Ta2W6NbMo in Amm2 by r2SCAN+SOC -> volume 16 Å³ per atom
monoclinic Bi2TeSe2 in Cm by SCAN+rVV10 -> volume 31 Å³ per atom; vs observed: Bi2TeSe2 (R-3m): volume = 29.43 Å³/atom (diffraction)
rhombohedral HfZrSnSe6 in R3 by rVV10 -> volume 27 Å³ per atom
CeNi2P2 in I4/mmm by DFT-PBEsol -> volume 14 Å³ per atom
monoclinic ordered V8Al0.5In0.5 in C2/m by GAM -> volume 14 Å³ per atom
Zr3Pd5 in P4/mmm by DFT (r2SCAN) -> volume 18 Å³ per atom
Ta8Nb3 in C2/m by DFT-PBEsol -> volume 18 Å³ per atom
cubic Ca3Ni4In4 in I-43m by PET-OMat-S (machine-learned potential) -> volume 22 Å³ per atom